[PBEsol] Zn3STe2 (space group I4/mmm, #139): D_calc = 6.373 g/cm³, ⟨d_NN⟩ = 2.569 Å, a = 3.861 Å, c-axis lattice parameter = 16.90 Å, mean bond length between the Zn site and its 6 nearest neighbours = 2.769 Å
[HSE06@PBE] ordered In0.75Al0.25P (space group Cm, #8), -1.6% [001] uniaxial strain: computed VBM–CBM gap = 1.81 eV; vs experiment: In0.75Al0.25P (alloy, P63mc): band gap = 2.05 eV (nanostructure, 300 K, cathodoluminescence)
[PBE] Pd4Ni3Ga7 (space group R3, #146): V/N = 14.1 A^3/atom
[PBEsol] TaSe2, sheet (remark: without LO-TO splitting): ω_max(Γ) = 268 cm^-1
[PBE] HfSi3C2Ge2 (space group P3m1, #156) (remark: doubtful: it includes the strain energy of another functional's geometry): enthalpy of formation = 0.17 eV/atom
[GFN1-xTB (tight binding)] Mo3SnS8 (space group P-6m2) (remark: doubtful: it relaxed to a cell whose proportions differ from the given one's by over 8%): frequency of the lowest Γ-point optical mode (negative values denote imaginary frequencies) = 11.67 cm^-1
[r2SCAN] MnPtNi6 (space group Pmm2): net magnetic moment μ = 1.05 μB per atom
[r2SCAN] PtAuZn2Ge2 (space group R3m, #160) (remark: doubtful: it includes the strain energy of another functional's geometry): enthalpy of formation = -0.23 eV/atom
[optB86b-vdW] AlN (space group Fm-3m, #225): V/N = 8.3 A^3/atom; vs experiment: AlN (P63mc): volume = 10.43 Å³/atom (diffraction)
[PBE] cubic CsSnCl3 (space group Pm-3m): hole effective mass (harmonic mean over directions) = 0.066 m0
[PBEsol] NaTl3 (space group Pm-3m, #221): mean density of states in a window of roughly ±0.2 eV centred on E_F = 0.512 states/eV per atom, isotropic shear modulus μ (Hill approximation) = 8.90 GPa, aggregate Young's modulus Y (VRH) = 24.32 GPa, elastic stiffness coefficient c11 = 37.05 GPa, elastic stiffness coefficient c12 = 26.91 GPa, elastic stiffness coefficient c44 = 12.97 GPa
[PBEsol] W2MoSi6 (space group C222), +4.5% shear strain between [001] and [010]: ⟨d_NN⟩ = 2.535 Å, minimum first-shell distance around Si = 2.531 Å, d_max from Si to its first coordination shell = 2.681 Å
[SevenNet-l3i5 (machine-learned potential)] YGaN2 (space group P3m1, #156), with the lattice vectors of InGaN2: elastic stiffness coefficient c11 = 217.6 GPa, elastic stiffness coefficient c12 = 119.8 GPa, elastic stiffness coefficient c13 = 146.9 GPa, elastic stiffness coefficient c33 = 262.2 GPa, elastic stiffness coefficient c44 = -2.45 GPa
[rev-vdW-DF2] CeZr3O8 (space group Amm2, #38): V/N = 11.8 A^3/atom
[r²SCAN+rVV10] tetragonal FeS, with the lattice vectors of FeSe (remark: doubtful): mean density of states in a window of roughly ±0.2 eV centred on E_F = 0.456 states/eV per atom, mean carrier speed at the Fermi energy = 3.444 10⁵ m/s, isotropic shear modulus μ (Hill approximation) = 20.59 GPa, aggregate Young's modulus Y (VRH) = 48.40 GPa, elastic stiffness coefficient c11 = 135.2 GPa, elastic stiffness coefficient c12 = 77.29 GPa
[PBEsol] PdFeCoNi (space group Pmm2): net magnetic moment μ = 1.35 μB per atom; vs experiment: PdFeCoNi (alloy, Fm-3m): saturation moment per atom = 1.453 μB (50 K, isothermal magnetization)
[r²SCAN0] ScInGa2O6 (space group P3m1, #156), (0001)-plane biaxial strain: -0.5%: computed smallest valence-to-conduction band gap at the same k-point = 4.839 eV
[PBEsol] Ca2ZrSnO6 (space group P4/mmm, #123) (remark: doubtful): hole effective mass (harmonic mean over directions) = 1.154 m0
[PBEsol] B4NPSb2 (space group R3m): mean density of states in a window of roughly ±0.2 eV centred on E_F = 0.133 states/eV per atom
[r2SCAN] MgZn (space group Pm-3m) (remark: doubtful: it includes the strain energy of another functional's geometry): total-energy difference E − E_P63/mmc = 16.21 meV atom⁻¹
[r2SCAN] ZrTaC2 (space group R-3m): a = 3.232 Å, c-axis lattice parameter = 15.93 Å, D_calc = 10.24 g/cm³, ⟨d_NN⟩ = 2.269 Å
[PET-OMat-S (machine-learned potential)] ordered Mo0.5W0.5O3 (space group P4/mmm, #123), (001)-plane biaxial strain: +1% (remark: without LO-TO splitting): ω_max(Γ) = 910 cm^-1
[AM05] Si5C3Ge2 (space group R3m, #160): V/N = 15.4 A^3/atom
[PBEsol] Si8C7Ge (space group Pm, #6): a = 5.552 Å, lattice constant b = 3.125 Å, c-axis lattice parameter = 10.68 Å, D_calc = 3.471 g/cm³, ⟨d_NN⟩ = 1.912 Å, angle β between the conventional lattice vectors a and c = 99.85 degrees